DFT results

GGA-PBEsol gives Li4O4Sn (I4/m, #87) a calculated electronic band gap of 1.54 eV.
rSCAN gives a sheet of SnSb2S2Te2 (+4% biaxial strain in its plane) a calculated electronic band gap of 0.31 eV.
HSEsol gives a sheet of WMo3O12 (+2% uniaxial strain in its plane, at right angles to a shortest lattice vector) a calculated electronic band gap of 1.04 eV.
GGA-PBEsol predicts that Ni2PdPtSi4 (Pm, #6) (+2.25% uniaxial strain along [010]) has a calculated electronic band gap of 0.00 eV.
HSEsol gives MoSe6W (P4mm, #99) a calculated electronic band gap of 0.00 eV.
GGA-PBE gives MnFePdNi5 (Amm2) (-3% biaxial strain in the (001) plane) a calculated electronic band gap of 0.00 eV.
HSE06@PBE predicts that LiInO2 (I41/amd) has a calculated electronic band gap of 3.13 eV. Experiment gives it a band gap of 4.0 eV (tetragonal, powder, UV-vis diffuse reflectance).
r2SCAN+rVV10 gives Ge2MoSi2Ti (C2, #5) (-1.2% biaxial strain in the (100) plane) a calculated electronic band gap of 0.00 eV.
GGA-PBE predicts that Li2O (Fm-3m, #225) (at 1.5 GPa) has a calculated electronic band gap of 4.94 eV. In experiments on Li2O (Fm-3m) at ambient pressure, the band gap is 8.0 eV (single crystal).
PBE+D3 gives Ca3Ga8 (Immm, #71) (+2% biaxial strain in the (001) plane) a calculated electronic band gap of 0.00 eV.
revPBE gives Na2O3Si (Cmc21, #36) (+1.2% biaxial strain in the (010) plane) a calculated electronic band gap of 4.20 eV.
PBE+SOC predicts that rock-salt SbY (at 4 GPa) has a calculated electronic band gap of 0.00 eV.
HSE06 hybrid DFT predicts that cubic O3PbTi (Pm-3m, #221) (started as Pmmm) has a calculated electronic band gap of 2.65 eV.
GLLB-SC predicts that Hf3S5Se3Zr (Pm, #6) has a calculated electronic band gap of 1.21 eV.
HSE06@PBE predicts that paraelectric LiNbO3 (R-3c, #167) (+1.5% biaxial strain in the (0001) plane, other dimensions held) has a calculated electronic band gap of 4.35 eV. When unstrained LiNbO3 (R3c) is measured, the optical gap is 3.7 eV (single crystal).
GGA-PBEsol gives Mg2Hg3Te5 (Imm2) (+2.25% shear strain between [100] and [010]) a calculated electronic band gap of 0.31 eV.